Simulation summary

Formula	Symmetry	System	Functional	Result	lab value
Mo1 S3 Te1 Zr1	P3m1	tantalum on the zirconium site, 1/4 substitution	PW91	D(E) averaged from about 0.4 eV below to about 0.4 eV above E_F 0.477 states/eV per atom	-
Co1 Fe3 Ni2	P3m1	platinum on the nickel site (next to 2 Co, 9 Fe and 3 Ni), 25% Pt doping	DFT-PBEsol	D(E) averaged from about 0.4 eV below to about 0.4 eV above E_F 0.918 states/eV per atom; spin polarisation in the vicinity of the Fermi level -48.44 %; total spin moment per cell 21.47 μ_B; maximum atom-resolved spin moment 2.711 μ_B	-
CsCl-type ScRu	-	-	DFT-PBEsol	D(E) averaged from about 0.4 eV below to about 0.4 eV above E_F 0.855 states/eV per atom	-
C3 Hf3 N1 Zr1	R3m	-	AM05	D(E) averaged from about 0.4 eV below to about 0.4 eV above E_F 0.163 states/eV per atom	-
Co3 Ni1 Si8	Pm3̄m	-	DFT (LDA)	D(E) averaged from about 0.4 eV below to about 0.4 eV above E_F 0.270 states/eV per atom	-
N3 Sc2 Y1	P3̄m1	neutral hydrogen interstitial, periodic cell with 36 atoms	rev-vdW-DF2	D(E) averaged from about 0.4 eV below to about 0.4 eV above E_F 0.067 states/eV per atom	-
Ge2 Mo1 Si4 W2	Cm	aluminum on the silicon site (next to 2 Ge, 3 Mo, 3 Si and 2 W), 1/12 substitution	DFT-PBEsol	D(E) averaged from about 0.4 eV below to about 0.4 eV above E_F 0.197 states/eV per atom	-
Al	Fm-3m	-	DFT-PBE	D(E) averaged from about 0.4 eV below to about 0.4 eV above E_F 0.407 states/eV per atom; orientationally averaged unscreened plasma frequency 12.42 eV; directionally averaged resistivity–mean free path product 5.048 10⁻¹⁶ Ω m²	plasma energy = 15.3 eV (Drude fit to optical data), product of resistivity and mean free path = 7.6 10⁻¹⁶ Ω m² (single crystal, by Fuchs' model, residual resistivity against thickness)
Si2CGe	Pmm2	Ga substituting for Si (next to 2 Ge and 2 Si), 1 in 16	DFT-PBEsol	D(E) averaged from about 0.4 eV below to about 0.4 eV above E_F 0.207 states/eV per atom	-
As1 Bi1 Ga1 In1	Pmm2	subjected to +2.4% equibiaxial strain parallel to (100), a {100} plane of the underlying tetragonal lattice	RPBE	D(E) averaged from about 0.4 eV below to about 0.4 eV above E_F 0.166 states/eV per atom	-
C4 Nb1 Ta3	Cmmm	-	DFT-PBEsol	D(E) averaged from about 0.4 eV below to about 0.4 eV above E_F 0.317 states/eV per atom	-
HfSc3N4	Pm-3m	O substituting for N (next to 2 Hf and 4 Sc), 1 in 16	DFT-r2SCAN	D(E) averaged from about 0.4 eV below to about 0.4 eV above E_F 0.149 states/eV per atom	-